DFT results

[HSE06 hybrid DFT] HgGeS [P3m1, trigonal]: ε_inf = 11.3, refractive index = 3.36, Δn = 0.580, normal-incidence reflectance below the band gap = 0.293, electronic polarizability α_e = 13.9 Å³ per formula unit
[r2SCAN and HSE06] RuBaTeO6 [P312, trigonal]: ε_inf = 3.89, phonon contribution to the static permittivity = 6.64, refractive index = 1.97, Δn = 0.327, normal-incidence reflectance below the band gap = 0.107, electronic polarizability α_e = 16.2 Å³ per formula unit
[r2SCAN and r2SCAN+rVV10] SrCa2As2 [P-3m1]: ε_inf = 6.45, phonon contribution to the static permittivity = 6.36, refractive index = 2.54, Δn = 0.081, normal-incidence reflectance below the band gap = 0.189, electronic polarizability α_e = 23.2 Å³ per formula unit
[r2SCAN and HSE06] Ru2BaO6 [Pbam, orthorhombic]: ε_inf = 9.88, phonon contribution to the static permittivity = 33.7, refractive index = 3.14, Δn = 0.828, normal-incidence reflectance below the band gap = 0.267, electronic polarizability α_e = 20.7 Å³ per formula unit
[HSE06 hybrid DFT] Sr4FeRuO8 [Cmmm]: ε_inf = 4.84, refractive index = 2.20, Δn = 0.117, normal-incidence reflectance below the band gap = 0.141, electronic polarizability α_e = 25.8 Å³ per formula unit
[HSE06 hybrid DFT] KScS2O8 [P-3m1, trigonal]: ε_inf = 2.42, refractive index = 1.56, Δn = 0.031, normal-incidence reflectance below the band gap = 0.047, electronic polarizability α_e = 13.8 Å³ per formula unit [measured: KScS2O8 (phase not stated): refractive index = 1.528 (single crystal, at 589 nm, in the basal plane, crystals regarded as uniaxial positive)]
[r2SCAN+U and HSE06] Mn3WO6 [R-3]: ε_inf = 4.75, phonon contribution to the static permittivity = 24.7, refractive index = 2.18, Δn = 0.021, normal-incidence reflectance below the band gap = 0.138, electronic polarizability α_e = 15.8 Å³ per formula unit
[r2SCAN+U and PBEsol+U] MoTi2Sr3O9 [C2/m, monoclinic]: ε_inf = 7.07, phonon contribution to the static permittivity = 70.5, refractive index = 2.66, Δn = 0.035, normal-incidence reflectance below the band gap = 0.205, electronic polarizability α_e = 29.5 Å³ per formula unit
[r2SCAN meta-GGA] Pd3CaBa2O6 [Fmmm, orthorhombic]: ε_inf = 5.24, refractive index = 2.29, Δn = 0.253, normal-incidence reflectance below the band gap = 0.154, electronic polarizability α_e = 26.4 Å³ per formula unit, ω_LO,max = 591 cm⁻¹
[HSE06 hybrid DFT] FeSb2O4 [P4_2/mbc, tetragonal]: ε_inf = 4.35, refractive index = 2.09, Δn = 0.071, normal-incidence reflectance below the band gap = 0.124, electronic polarizability α_e = 14.1 Å³ per formula unit
[HSE06 hybrid DFT] SbF5 (antimony pentafluoride) [C2/c, monoclinic]: ε_inf = 2.13, refractive index = 1.46, Δn = 0.035, normal-incidence reflectance below the band gap = 0.035, electronic polarizability α_e = 5.24 Å³ per formula unit
[r2SCAN meta-GGA] Sc2SeS2 [Immm, orthorhombic]: ε_inf = 7.62, phonon contribution to the static permittivity = 10.9, refractive index = 2.76, Δn = 0.217, normal-incidence reflectance below the band gap = 0.219, electronic polarizability α_e = 18.8 Å³ per formula unit
[r2SCAN meta-GGA] FeTiTe [F-43m]: ε_inf = 19.2, phonon contribution to the static permittivity = 16.1, refractive index = 4.38, Δn = 0.000, normal-incidence reflectance below the band gap = 0.395, electronic polarizability α_e = 10.2 Å³ per formula unit
[HSE06 hybrid DFT] ZrTi2Pt4Sb4 [I-42m]: ε_inf = 16.1, refractive index = 4.01, Δn = 0.093, normal-incidence reflectance below the band gap = 0.361, electronic polarizability α_e = 48.2 Å³ per formula unit
[HSE06 hybrid DFT] AgCaF4 [I4/mcm, tetragonal]: ε_inf = 2.61, refractive index = 1.62, Δn = 0.078, normal-incidence reflectance below the band gap = 0.056, electronic polarizability α_e = 6.85 Å³ per formula unit
[HSE06 hybrid DFT] brannerite-type zinc metavanadate: ε_inf = 4.79, refractive index = 2.19, Δn = 0.220, normal-incidence reflectance below the band gap = 0.139, electronic polarizability α_e = 13.4 Å³ per formula unit
[HSE06 hybrid DFT] TlMnF4·H2O [C2/c, monoclinic]: ε_inf = 2.68, refractive index = 1.64, Δn = 0.048, normal-incidence reflectance below the band gap = 0.058, electronic polarizability α_e = 9.74 Å³ per formula unit
[r2SCAN and PBEsol+U] RuGaO4 [P2_1/c, monoclinic]: ε_inf = 11.8, phonon contribution to the static permittivity = 18.4, refractive index = 3.43, Δn = 0.537, normal-incidence reflectance below the band gap = 0.301, electronic polarizability α_e = 11.6 Å³ per formula unit
[r2SCAN and r2SCAN+rVV10] K3BAs2 [C2/c]: ε_inf = 4.34, phonon contribution to the static permittivity = 3.91, refractive index = 2.08, Δn = 0.534, normal-incidence reflectance below the band gap = 0.123, electronic polarizability α_e = 22.8 Å³ per formula unit
[r2SCAN meta-GGA] chalcopyrite BeGeP2: ε_inf = 9.57, phonon contribution to the static permittivity = 1.16, refractive index = 3.09, Δn = 0.008, normal-incidence reflectance below the band gap = 0.261, electronic polarizability α_e = 12.4 Å³ per formula unit
[r2SCAN meta-GGA] MgSnO3 (magnesium metastannate) [R3c, rhombohedral]: ε_inf = 3.74, phonon contribution to the static permittivity = 6.83, refractive index = 1.93, Δn = 0.006, normal-incidence reflectance below the band gap = 0.101, electronic polarizability α_e = 6.34 Å³ per formula unit
[r2SCAN and r2SCAN+rVV10] PtO2 [P63mc]: ε_inf = 7.60, phonon contribution to the static permittivity = 2.26, refractive index = 2.76, Δn = 1.209, normal-incidence reflectance below the band gap = 0.219, electronic polarizability α_e = 5.70 Å³ per formula unit
[r2SCAN meta-GGA] BaB5O7F3 [Cmc2_1, orthorhombic]: ε_inf = 2.32, phonon contribution to the static permittivity = 2.50, refractive index = 1.52, Δn = 0.110, normal-incidence reflectance below the band gap = 0.043, electronic polarizability α_e = 13.9 Å³ per formula unit
[HSE06 hybrid DFT] TaMnO4 [P-1, triclinic]: ε_inf = 5.10, refractive index = 2.26, Δn = 0.321, normal-incidence reflectance below the band gap = 0.149, electronic polarizability α_e = 9.14 Å³ per formula unit
[HSE06 hybrid DFT] GaVO4 [C2/m]: ε_inf = 4.61, refractive index = 2.15, Δn = 0.272, normal-incidence reflectance below the band gap = 0.133, electronic polarizability α_e = 8.85 Å³ per formula unit
[r2SCAN and r2SCAN+rVV10] gamma-selenium dioxide [Pmc2_1, orthorhombic]: ε_inf = 3.98, phonon contribution to the static permittivity = 6.27, refractive index = 1.99, Δn = 0.334, normal-incidence reflectance below the band gap = 0.110, electronic polarizability α_e = 4.96 Å³ per formula unit [measured: SeO2 (P42/mbc): refractive index = 1.76 (at 589 nm), size of the birefringence = 0.03 (at 589 nm)]
[r2SCAN and r2SCAN+rVV10] HgCd2Se2S [Cmc21]: ε_inf = 7.28, phonon contribution to the static permittivity = 5.12, refractive index = 2.70, Δn = 0.027, normal-incidence reflectance below the band gap = 0.211, electronic polarizability α_e = 26.6 Å³ per formula unit
[HSE06 hybrid DFT] ZnTe6O13 [R-3]: ε_inf = 4.63, refractive index = 2.15, Δn = 0.122, normal-incidence reflectance below the band gap = 0.134, electronic polarizability α_e = 37.6 Å³ per formula unit
[HSE06 hybrid DFT] KYW2O8 (potassium yttrium tungstate) [C2/c, monoclinic]: ε_inf = 3.83, refractive index = 1.96, Δn = 0.070, normal-incidence reflectance below the band gap = 0.105, electronic polarizability α_e = 18.3 Å³ per formula unit [measured: refractive index = 1.975 (at 1060 nm, least principal value, Sellmeier fit to minimum-deviation measurements)]
[r2SCAN meta-GGA] Na2Mg(SeO4)2·2H2O [P-1, triclinic]: ε_inf = 2.55, phonon contribution to the static permittivity = 4.35, refractive index = 1.60, Δn = 0.045, normal-incidence reflectance below the band gap = 0.053, electronic polarizability α_e = 16.7 Å³ per formula unit
[r2SCAN meta-GGA] Rh2Se3O9 [P6_3/m, hexagonal]: ε_inf = 5.39, phonon contribution to the static permittivity = 2.93, refractive index = 2.32, Δn = 0.391, normal-incidence reflectance below the band gap = 0.158, electronic polarizability α_e = 28.3 Å³ per formula unit
[r2SCAN+U and HSE06] NiGa2O4 (nickel gallate) [Imma, orthorhombic]: ε_inf = 3.90, phonon contribution to the static permittivity = 6.00, refractive index = 1.97, Δn = 0.016, normal-incidence reflectance below the band gap = 0.107, electronic polarizability α_e = 8.28 Å³ per formula unit